PBEsol predicts that the (11-20) surface of LaRhGe (P63/mmc) (6.4 Å film) has an E_surf of 1.43 J/m2.

PBEsol predicts that the (10-10) surface of LaScNi2Sn2 (P-3m1) (3.8 Å film) has an E_surf of 1.62 J/m2.

PBEsol+DMFT predicts that the (101) surface plane of Fe₅Co₃Pd₂ (P4/mmm, no. 123) (5.4 Å film) has a maximum PM-phase persistent d-shell moment of 2.814 μ_B and a max. instantaneous d moment of 2.940 μ_B.

HSE06 predicts that Ni_Ag in BaAgSb (P6₃/mmc, no. 194) (1 in 8) (remark: doubtful) has a total spin magnetic moment of the cell of 0.000 μ_B and a highest spin moment of any atom of 0.000 μ_B.

r²SCAN gives the (010) surface plane of Hf₂PdSi₂ (C2/m, no. 12) (7.8 Å film) a mean nearest-neighbour (NN) spacing of 2.499 Å, a slab thickness between the outermost nuclei of 6.283 Å and a shortest interatomic distance of 2.334 Å.

r2SCAN+D4+SOC predicts that S substituting for Cl in Hg3As2Cl2 (P-1) (1 in 10) (remark: doubtful: it includes the strain energy of another functional's geometry) has a substitution energy of 1.37 eV.

PBEsol gives Sr₆Pt₂Au (P-31m, no. 162) a mean atomic volume of 37.3 Å^3/atom.

OFR2 gives the (110) surface plane of ordered IrIn₀.₅Ga₀.₅ (P4/mmm, no. 123) (12.6 Å film) (remark: doubtful: it includes the strain energy of another functional's geometry) an E_surf of 1.66 J/m2.

PBEsol predicts that Y₅Bi₄Se (I4/m, no. 87) has a mean atomic volume of 28.9 Å^3/atom.

HSE06 gives neutral Se_Si in Ba₂SiSe₅ (Cm, no. 8) (32-atom cell) (remark: doubtful: the cell, or its vacuum, may be too small for this result) a calculated max. energy gap near EF of 0.233 eV and a calculated energy gap between occupied and unoccupied states of 0.233 eV.

r²SCAN predicts that Y₃GaSe₄S₂ (P1, no. 1) (remark: doubtful) has an effective mass of electrons of 0.79 m0.

HSE06 predicts that Hf₂NbCN₂ (I4mm, no. 107) (remark: doubtful: it includes the strain energy of another functional's geometry) has a formation energy of -1.34 eV per atom.

r²SCAN gives Cl_Se in Ba₂TiS₃Se (Immm, no. 71) (1 in 5) a unit-cell edge length a of 4.768 Å, a cell length b of 4.954 Å, a c of 15.73 Å, a ⟨d⟩ from the doped site to its 2 NNs of 2.578 Å and a change in cell volume per atom of -0.422 %.

mTASK gives Ni3Al (P63/mmc) a near-Fermi-level density of states (DOS, window half-width ≈ 0.2 eV) of 0.735 states/eV per atom, an electron spin polarization in an energy window around EF of -58.65 % and a highest spin moment of any atom of 0.434 μ_B. Measurements on Ni3Al (cubic Cu3Au type (L1_2), Pm-3m) find an ordered moment of 0.075 μB (for Ni, magnetisation).

r²SCAN gives In₂HfSiO₇ (Cm, no. 8) a mean Hf–neighbor distance (5 nearest neighbors) of 2.008 Å and a mean Si–neighbor distance (5 nearest neighbors) of 1.890 Å.

r²SCAN predicts that Pb_Ga (4-fold site) in In₄Ga₂N₅As (P1, no. 1) (1 in 4) has a unit-cell edge length a of 3.444 Å, a cell length b of 5.978 Å, a c of 10.06 Å, a ⟨d⟩ from the doped site to its 4 NNs of 2.572 Å and a change in cell volume per atom of 7.311 %.